First-principles data

At the DFT (LDA) level, B2 MgLa (-2% uniaxial strain along [001]) shows a volume per atom of 28.7 Å³/atom. Experimentally, unstrained MgLa (Pm-3m) has a volume of 31.05 Å³/atom (diffraction).